r²SCANh gives GeSi$_{2}$O$_{6}$ [C222] (at 12 gigapascals) a theoretical E$_{g}$^dir of 6.113 eV. PW91 predicts that IrNiCu4Ga4 [P4mm] has an average volume per atom of 13.5 A^3/atom. DFT (PBE) predicts that Au$_{3}$La [Fm$\bar{3}$m] has a lowest zone-center optical phonon frequency (negative if imaginary) of 56.82 cm-1. HSE06@PBE predicts that SbY$_{3}$O$_{6}$ [R3] has a theoretical E$_{gap}$ of 4.12 eV. DFT (PBE) gives Ge$_{2}$N$_{2}$O [Cmc2$_{1}$] ((001) plane strained biaxially by +1%) an a-axis lattice constant of 9.554 Å, a cell length b of 5.908 Å, a unit cell dimension c of 5.182 Å, a mass density of 4.298 g cm⁻³, an average nearest-neighbor distance of 1.819 Å and a shortest Ge nearest-neighbour distance of 1.797 Å. In experiments on Ge2N2O (Cmc21), a = 9.312, b = 5.755, c = 5.105 Å (diffraction, on the paper's own axes). DFT-LDA predicts that FeNbO4 [Cmmm] (spins alternating (001) planes) has a magnetization M of 0.00 μB/atom. Tersoff (force field) gives Si$_{7}$C [P$\bar{4}$3m] (+5.4% shear, axes [110] and [001]) a strain-induced change in total energy of 12.04 meV per atom and a τ$_{shear}$ of 4.203 GPa. PBE+D3(BJ) gives Al$_{2}$NP [R$\bar{3}$m] a theoretical E$_{gap}$ of 0.00 eV. DFT (PBE) gives Ti$_{3}$MoN$_{2}$ [Pc] an electronic density of states near the Fermi level (within about 0.4 eV) of 0.587 states/eV per atom and a relative energy E$_{rel}$ (reference: Imm2 ordering) of -12.55 meV per atom. DFT (PBEsol) predicts that Cu2P2Se7 [C2/m] has a mass density of 4.906 g cm⁻³, an average nearest-neighbor distance of 2.291 Å, an a-axis lattice constant of 9.997 Å, a cell length b of 9.135 Å, a unit cell dimension c of 6.374 Å and a conventional unit cell angle β of 120.4 °. DFT (PBEsol) gives Ge$_{4}$S$_{5}$Se$_{3}$ [Cm] an average volume per atom of 20.2 A^3/atom. r2SCAN meta-GGA gives GeSi$_{2}$ [P3m1] (under uniaxial strain of +1% in the [0001] direction) a CBM effective mass of 0.27 m0. B3LYP predicts that rhombohedral barium metatitanate (at 10 gigapascals) has a theoretical E$_{g}$^dir of 4.030 eV. Experimentally, BaTiO3 (tetragonal, P4mm) at ambient pressure has a smallest direct gap of 3.05 eV (single crystal, 298 K, from k^2 extrapolation, optical absorption edge). DFT (PBE) gives MgCdSn2O6 [R3] (+0.75% biaxial strain in the (11-20) plane) an a-axis lattice constant of 5.478 Å, a unit cell dimension c of 14.76 Å, a mass density of 6.147 g cm⁻³, an average nearest-neighbor distance of 2.096 Å, a shortest Mg nearest-neighbour distance of 2.102 Å and a longest Mg bond length in the first coordination shell of 2.259 Å. WC gives CaMn$_{2}$O$_{4}$ [C2/c] a theoretical E$_{gap}$ of 1.46 eV. DFT (PBEsol) predicts that β-Fe2PO5 [I41/amd] (at 5 GPa) has an electronic density of states near the Fermi level (within about 0.4 eV) of 0.531 states/eV per atom and a max. atomic spin moment m$_{s}$ of 3.674 μB. Experimentally, Fe2PO5 (Pnma) at ambient pressure has an ordered moment of 4.22 μB (for Fe, the larger of two iron sites, at 12.1 K). DFT-LDA predicts that Sn$_{2}$Ge$_{5}$Si [I$\bar{4}$2m] ((001) plane strained biaxially by +2%) has a strain-induced change in total energy of 6.923 meV per atom and an avg. in-plane stress (+ = tension) of 2.223 GPa. PBE+D3(BJ) gives PbGePAs [R3m] (at 4 gigapascals) a ΔV/V$_{0}$ of -10.53 %. SevenNet-0 (machine-learned potential) predicts that PbCd3S4 [R3m] (remark: without LO-TO splitting) has a maximum zone-center phonon frequency (no LO-TO splitting) of 269 cm-1. r2SCAN meta-GGA predicts that La$_{2}$Ru$_{3}$Fe$_{3}$Si$_{4}$ [P2/m] (under uniaxial strain of -1% in the [010] direction) has a theoretical E$_{gap}$ of 0.00 eV. DFT (PBEsol) predicts that ScInO$_{3}$ [R3c] (at 9 gigapascals) has a m$_{h}$* (harmonic average over directions) of 1.852 m0. HSE06 hybrid DFT gives a 2D sheet of chromic chloride (CrCl$_{3}$) (both in-plane lattice constants changed by +3%) an ionisation energy of 8.34 eV. PET-OMat-S (machine-learned potential) gives Fe$_{2}$CoMn [R3m] a Voigt–Reuss–Hill shear modulus of 109.5 GPa, an E$_{VRH}$ of 252.6 GPa, a C$_{11}$ of 311.5 GPa, a C$_{12}$ of 40.86 GPa, a C$_{13}$ of -1.83 GPa and a C$_{33}$ of 399.2 GPa. DFT-LDA predicts that B1 potassium iodide (at 1.5 gigapascals) has a CBM effective mass of 0.29 m0. Experimentally, KI (NaCl structure, Fm-3m) at ambient pressure has an electron mass of 0.398 m_e (band mass, not polaron mass).